Calculated properties

As measured, Ga2O3 (C2/m) has a volume of 10.44 Å³/atom (273 K, diffraction).
Task: estimate the PET-MAD-S 1.6 (machine-learned potential) result for alpha-Ga2O3 (space group R-3c).
Answer: volume 9.7 Å³/atom

In experiments on TiNiSi (Pnma), the volume is 13.19 Å³/atom (diffraction).
Task: estimate the DFT-PBEsol result for orthorhombic TiNiSi (space group Pnma).
Answer: volume 12.8 Å³/atom

Q: What does HSE06@PBE give for the InGaAl2N4 (11-20) surface (space group P3m1) (6.5 Å thin film)?
A: The theoretical smallest direct gap is 2.512 eV.

Task: estimate the MS2 result for B2 GaCo (space group Pm-3m).
Answer: density of states within about 0.2 eV of the Fermi level 0.509 states/eV per atom and mean Fermi velocity 2.291 10⁵ m/s

Task: estimate the vdW-DF-cx result for a neutral Ru vacancy (site 2 of 2) in ScRu2 (space group P63/mmc) (36-atom cell, Ru-rich) (remark: doubtful: it includes the strain energy of another functional's geometry).
Answer: formation energy 2.87 eV

Task: estimate the revPBE result for a (0001) surface slab of Mg3Sn (≈10-Å-thick layer) (remark: doubtful).
Answer: density of states within about 0.2 eV of the Fermi level 0.369 states/eV per atom

Q: What does DFT-HSE06 give for a neutral S vacancy (site 1 of 4) in a sheet of Mo3S4Te2 (27-atom cell) (remark: doubtful)?
A: The ionization potential is 5.13 eV.

Q: What does DFT-PBEsol give for MgZnO2 (space group Cmmm)?
A: The mean electronic relative permittivity is 3.609 and the long-wavelength refractive index (mean over directions) is 1.900.